* Sn2InCuO6 (R3, rhombohedral), -4.5% uniaxial strain along [0001]: PET-OMat-S (machine-learned potential) average volume per atom 12.6 Å^3/atom
* L10 NiCo, started as P4/mmm: PET-OMat-S (machine-learned potential) average volume per atom 10.8 Å^3/atom
* SnSiMn6Ge4 (P6/mmm): GGA-PBEsol average volume per atom 14.9 Å^3/atom
* Sn3Hf2S6Se4 (P3m1, trigonal): HSE06+D3 average volume per atom 24.3 Å^3/atom
* CuCaO2 (P21/m, monoclinic), at 6 GPa: r2SCAN+D3(BJ) average volume per atom 11.4 Å^3/atom
* rock-salt SnS (Fm-3m), at 3 GPa: vdW-DF2 average volume per atom 26.1 Å^3/atom [measured: SnS (Fm-3m) at ambient pressure: volume 24.39 Å³/atom (diffraction)]
* Ta3Cu5 (Cmmm): GGA-PBEsol average volume per atom 14.0 Å^3/atom
* HfO2 (Pbcn, orthorhombic), -0.75% uniaxial strain along [001]: HSE average volume per atom 12.0 Å^3/atom [measured: unstrained HfO2 (P21/c): volume 11.53 Å³/atom (diffraction)]
* YI3O9 (P21/c, monoclinic): CHGNet 0.3.0 (machine-learned potential) average volume per atom 16.1 Å^3/atom
* Mo5Ta2Ti (I4/mmm, tetragonal), -0.8% uniaxial strain along [110]: EAM (force field) average volume per atom 16.3 Å^3/atom
* CsK5P2 (P3m1): SCAN+rVV10 average volume per atom 35.9 Å^3/atom
* orthorhombic MgSiN2: r²SCAN average volume per atom 10.6 Å^3/atom
* Ba2Sr4N3H3 (C2/m), +0.5% biaxial strain in the (010) plane: GGA-PBEsol average volume per atom 20.0 Å^3/atom
* Ni3Pd2Fe2 (C2/m, monoclinic): PET-OMat-S (machine-learned potential) average volume per atom 12.0 Å^3/atom
* Ni2Co4TaTi (Pmm2, orthorhombic): r²SCAN (remark: doubtful) average volume per atom 11.7 Å^3/atom
* Y2H2BrI3 (P3m1, trigonal), P3m1 order with 20% unlike pairs: rev-vdW-DF2 average volume per atom 25.2 Å^3/atom
* Ru7Rh (Fm-3m, cubic): GGA-PBEsol average volume per atom 13.4 Å^3/atom
* TaHfSTe3 (P3m1, trigonal): HSE06+D3(BJ) average volume per atom 24.2 Å^3/atom
* PbSnIn2Ag8Sb4 (Cmmm, orthorhombic): DFT-LDA average volume per atom 21.8 Å^3/atom
* ordered BeS0.5Te0.5 (Pmc21, orthorhombic): r2SCAN-L average volume per atom 18.2 Å^3/atom
* Hg3S2Se (P63mc), +3% biaxial strain in the (0001) plane: HSE average volume per atom 28.2 Å^3/atom
* Al4BP5 (I-4m2, tetragonal): GFN1-xTB (tight binding) average volume per atom 19.5 Å^3/atom
* Be5Fe (F-43m), -3% uniaxial strain along [001]: PET-OMat-S (machine-learned potential) average volume per atom 8.2 Å^3/atom
* BaTi2AlO6 (Cm), +2% uniaxial strain along [001]: MACE-MPA-0 (machine-learned potential) average volume per atom 11.5 Å^3/atom
* CaRbSbBr6 (P312, trigonal): PET-MAD-S 1.6 (machine-learned potential) average volume per atom 39.7 Å^3/atom
* FeRu2Nb (P4/mmm, tetragonal): r²SCAN average volume per atom 14.6 Å^3/atom
* Co5NbTi4 (P4/mmm, tetragonal), at 4 GPa: GGA-PBEsol average volume per atom 12.5 Å^3/atom
* Zn4S2SeTe (P3m1): Stillinger-Weber (force field) average volume per atom 22.9 Å^3/atom
* cubic double perovskite WZnBa2O6: r²SCAN average volume per atom 13.5 Å^3/atom [measured: volume 13.37 Å³/atom (diffraction)]
* AlAg6Co (P4/mmm, tetragonal): PET-OMat-S (machine-learned potential) average volume per atom 16.7 Å^3/atom
* PtPdTa6 (Pm-3, cubic), +0.8% uniaxial strain along [111]: GGA-PBEsol average volume per atom 17.0 Å^3/atom
* Sc3AsSeS (Imm2, orthorhombic), -1% biaxial strain in the (001) plane: GGA-PBEsol average volume per atom 18.6 Å^3/atom